Computed values

DFT-r2SCAN run on tetragonal YZrTi2P2 (I4mm) finished: volume = 17.7 Å³/atom
DFT-PBEsol run on orthorhombic SrNiAgZn2 (Cmcm) finished: elastic Debye temperature = 217.7 K
DFT-PBEsol run on NaLa2TaO6 (P21/c), +1% uniaxial strain along [100] finished: energy relative to the unstrained cell = 0.650 meV/atom, uniaxial stress, positive in tension = 1.530 GPa
DFT-PBEsol run on rhombohedral Ti2PdN (R-3m) finished: lowest optical phonon at the zone centre (negative if imaginary) = 100.5 cm⁻¹, resistivity from phonons at 300 K (in the basal plane) = 18.14 μΩ cm, resistivity from phonons at 300 K (along c) = 56.52 μΩ cm, electron-phonon coupling constant λ = 0.318, electrons' mean free path at 300 K = 6.163 nm
r²SCAN+D3(BJ)+SOC run on Sc2GeSe (R-3m), +2.25% shear strain between [0001] and [1-100] finished: density of states within about 0.2 eV of the Fermi level = 0.165 states/eV per atom, mean Fermi velocity = 5.658 10⁵ m/s, energy relative to the unstrained cell = 2.216 meV/atom, shear stress = 1.565 GPa
HSEsol+SOC run on Hf2V3Pt (R-3m), +0.75% uniaxial strain along [0001] finished: volume = 15.8 Å³/atom
DFT-PBEsol run on tetragonal ordered Cd0.25Hg0.75Te (P-4m2) finished: volume = 34.5 Å³/atom
DD-r²SCANH run on rhombohedral CaHgO2 (R-3m), +3% strain applied along the [11-20] axis finished: calculated band gap = 4.78 eV
DFT-HSE06 run on velikite (Cu2HgSnS4), -0.75% isotropic strain within the (001) plane finished: calculated band gap = 0.86 eV; vs measured: unstrained Cu2HgSnS4 (I-42m): band gap 0.9 eV (powder, diffuse reflectance)
DFT-r2SCAN run on Zr3Ti3Ge2P (P-62m) finished: volume = 17.5 Å³/atom
DFT-HSE06 run on tetragonal Ti3In (I4/mmm), +2% [001] uniaxial strain, lateral dimensions fixed finished: density of states within about 0.2 eV of the Fermi level = 0.543 states/eV per atom, mean Fermi velocity = 4.008 10⁵ m/s, energy relative to the unstrained cell = 4.625 meV/atom, uniaxial stress, positive in tension = 4.177 GPa
HSE12s run on cubic Ti3Rh (Fm-3m) (remark: not the ground state; doubtful: the cells may be in different spin or electronic states, so their differences needn't come from the stated change) finished: volume = 15.7 Å³/atom
DFT-r2SCAN run on cubic TaW2Ru (F-43m) finished: density = 17.08 g/cm³, mean distance to the nearest neighbour = 2.738 Å, lattice constant a = 6.322 Å, mean distance from the W site to its 8 nearest neighbours = 2.738 Å
PET-OMat-S (machine-learned potential) run on tetragonal rhenium trioxide (P4/mmm) finished: volume = 13.6 Å³/atom; vs measured: ReO3 (Pm-3m): volume 13.02 Å³/atom (diffraction)
optB88-vdW run on ZrPt2SSe5 (P3m1) finished: density of states within about 0.2 eV of the Fermi level = 0.116 states/eV per atom
GLLB-SC run on rock-salt LiCl (Fm-3m) finished: mean electron mass = 0.49 m_e